DFT results

WRu₄Al₃ (space group I4/mmm) was studied in PET-OMat-S (machine-learned potential) (remark: without LO-TO splitting), where its top optical phonon equals 363 cm-1.
Within r²SCAN, LiCuZnHfS₄ (space group P222) (+2% uniaxial strain along [010], other dimensions held) is found to have a hole mass (harmonic mean over directions) of 1.468 m_e, an energy relative to the unstrained cell of 1.591 meV/atom and a uniaxial stress, positive in tension of 1.404 GPa.
Within PBEsol, Pd₂CuGa (space group P4/mmm) is found to have a bulk modulus of 181 GPa.
MnAu₄Zn₃ (space group I4/mmm) was studied in PBEsol+DMFT, where its largest lasting moment of a d shell in the paramagnet equals 3.637 μB and its largest instantaneous moment of a d shell equals 3.741 μB.
V3W3RhGa (space group R3) was studied in MS2, where its density of states within about 0.2 eV of the Fermi level equals 1.239 states/eV per atom.
TaNb3Co8Al4 (space group Pm-3m) was studied in MACE-MPA-0 (machine-learned potential), where its bulk modulus equals 217 GPa.
Within optPBE-vdW, CoAlGe (space group Pnma) (remark: doubtful: it includes the strain energy of another functional's geometry) is found to have an energy of formation of -0.3 eV/atom.
Within HSE03, Ca2Al2Te5 (space group P-3m1) (+0.8% biaxial strain in the (0001) plane) is found to have a theoretical smallest direct gap of 0.833 eV.
Within HSE06, AgAl₃Bi₂Se₂ (space group P4̄m2) (at 1 GPa) is found to have a theoretical smallest direct gap of 0.447 eV.
Within MACE-MPA-0 (machine-learned potential), SnPt3Te8 (space group C2/m) is found to have an energy relative to the P-3m1 order of 11.82 meV/atom.
Within r²SCAN, Hf₄TiNbN₆ (space group P3m1) is found to have a lattice constant a of 3.158 Å, a lattice constant c of 15.39 Å, a density of 11.73 g/cm³, a mean distance to the nearest neighbour of 2.216 Å, a shortest distance from Nb to its first shell of neighbours of 2.258 Å and a longest distance from Nb to its first shell of neighbours of 2.263 Å.
ordered AlSb₀.₅P₀.₅ (space group I4̄2d) (at 2 GPa) was studied in HSE06, where its lattice constant a equals 9.886 Å, its lattice constant c equals 8.193 Å, its density equals 3.429 g/cm³, its mean distance to the nearest neighbour equals 2.429 Å, its shortest distance from Al to its first shell of neighbours equals 2.376 Å and its longest distance from Al to its first shell of neighbours equals 2.604 Å.
Within PBEsol+SOC, HoY₂O₄I (space group P4/mmm) (on the lattice of HoBi2O4I) is found to have a largest spin moment on one atom of 3.714 μB and a largest orbital moment on one atom, in size of 3.193 μB.
Sn3ZnO4 (space group Amm2) was studied in rVV10, where its mean electron mass equals 0.40 m_e.
KVBr6 (space group F-43m) was studied in GW (G₀W₀@r2SCAN), where its onset of strong absorption (10 per μm) equals 2.275 eV, its reflectance at 589 nm equals 27.69 %, its refractive index at 589 nm equals 3.208, its extinction coefficient at 589 nm equals 0.199, its refractive index at 193 nm equals 1.855 and its extinction coefficient at 193 nm equals 1.026.
Within HSE06+D3(BJ), HfSnS3Se (space group Cm) (-0.8% uniaxial strain along [010]) is found to have a theoretical band gap of 0.5 eV.
C₁₆H₆Cl₂N₄ (space group P2₁/c) (at 2 GPa) was studied in r²SCAN, where its hole mass (harmonic mean over directions) equals 2.176 m_e.
Within LDA (VWN), PuIn₃ (space group Pm3̄m) is found to have a density of states within about 0.4 eV of the Fermi level of 1.605 states/eV per atom and a largest spin moment on one atom of 5.132 μB.
Cd₅HgS₃Te₃ (space group Cm) (-1.6% biaxial strain in the (001) plane) was studied in HLE17 (remark: doubtful), where its hole mass (harmonic mean over directions) equals 0.352 m_e.
Within SevenNet-0 (machine-learned potential), Ni₃CuAl₆ (space group P3m1) (+2.25% shear strain between [1-100] and [0001]) is found to have an energy relative to the unstrained cell of 0.758 meV/atom and a shear stress of 0.768 GPa.
CaHfN₂ (space group Pmmn) was studied in HSE06, where its theoretical band gap equals 2.8 eV.
ordered GaP₀.₅As₀.₅ (space group R3̄m) was studied in r2SCAN+D3(BJ), where its theoretical band gap equals 0.7 eV. When GaP0.5As0.5 (alloy, F-43m) is measured, the band gap is 2.0 eV (300 K).
Within WC, Nb₆FePd (space group Pm3̄) is found to have a volume of 16 Å³/atom.
Within rVV10, C₁₆H₄Cl₄N₄ (space group P1̄) (+0.5% biaxial strain in the (001) plane) is found to have a theoretical band gap of 1.6 eV.
BeCu₂SiTe₄ (space group I4̄2m) was studied in HSE06 (remark: doubtful: it includes the strain energy of another functional's geometry), where its energy of formation equals -0.3 eV/atom.
Au₃Ag₆Sn₂Bi (space group P3m1) was studied in PBEsol, where its density of states within about 0.4 eV of the Fermi level equals 0.298 states/eV per atom.
Within PET-OMat-S (machine-learned potential), CrCo₂PdN (space group P4/mmm) (+2.4% uniaxial strain along [001]) is found to have an energy relative to the unstrained cell of 4.350 meV/atom and a uniaxial stress, positive in tension of 4.978 GPa.
wurtzite ZnPo was studied in GAM, where its volume equals 36 Å³/atom. Experimentally, ZnPo (F-43m) has a volume of 31.39 Å³/atom (diffraction).
Within HSE06, Cu2HgTiS2Se2 (space group Fmm2) is found to have a theoretical band gap of 1.1 eV.
Within PET-OMat-S (machine-learned potential), CrZn₃ (space group I4/mmm) is found to have an energy of formation of 0.1 eV/atom.
Within r²SCAN, CaB4O7 (space group Cmcm) (+3.6% biaxial strain in the (001) plane, other dimensions held) is found to have an energy relative to the unstrained cell of 27.50 meV/atom and a mean in-plane stress, positive in tension of 12.80 GPa.
stannite Cu₂HgSnTe₄ (+3% biaxial strain in the (100) plane) was studied in r²SCAN, where its theoretical band gap equals 0.0 eV.